Computed values

HSE run on tetragonal ZrTiMo (#107) (remark: doubtful: it includes the strain energy of another functional's geometry) finished: formation energy = 0.0 eV/atom
HSE run on tetragonal AgCr₂BiBr₈ (#97) (remark: not the ground state) finished: formation energy = -0.9 eV/atom
GGA-PBEsol run on tetragonal Zr₄PtCu (#97) finished: formation energy = -0.5 eV/atom
MS0 run on rhombohedral CaZrP₂ (#166) (remark: doubtful: it includes the strain energy of another functional's geometry) finished: formation energy = -1.4 eV/atom
WC run on Ti4ZnCoN2 (Amm2) finished: formation energy = -1.3 eV/atom
SOGGA run on CuAu-ordered CuInS2 (P-4m2) finished: formation energy = -0.5 eV/atom [experiment: CuInS2 (I-42d): formation enthalpy = -221.7 kJ/mol]
r²SCAN run on monoclinic InGaPAs (#6) finished: formation energy = -0.4 eV/atom
GGA-PBEsol run on monoclinic Nb₅Pt (#12) finished: formation energy = -0.2 eV/atom
r2SCAN+D3(BJ) run on K2LiSb (F-43m) finished: formation energy = -0.6 eV/atom
PET-OMAD-S (machine-learned potential) run on Ti3Al (Pmmn) finished: formation energy = -0.3 eV/atom [experiment: Ti3Al (P63/mmc): formation enthalpy = -101.2 kJ/mol, or -0.26222 eV/atom (from fcc Al and alpha-Ti)]
r2SCAN+D3(BJ) run on trigonal Al₂NP (#156) (remark: doubtful: it includes the strain energy of another functional's geometry) finished: formation energy = -0.8 eV/atom
r2SCAN+SOC run on tetragonal AcSBr (#129) finished: formation energy = -2.5 eV/atom
HSE run on tetragonal NaIn₂SbTe₂ (#119) finished: formation energy = -0.5 eV/atom
GGA-PBEsol run on tetragonal RuPtGa₂ (#123) finished: formation energy = -0.5 eV/atom
PET-MAD-S 1.6 (machine-learned potential) run on rhombohedral Sc₅In₃N₈ (#166) finished: formation energy = -1.4 eV/atom
HSE run on orthorhombic BaMg₂O₃ (#71) finished: formation energy = -2.7 eV/atom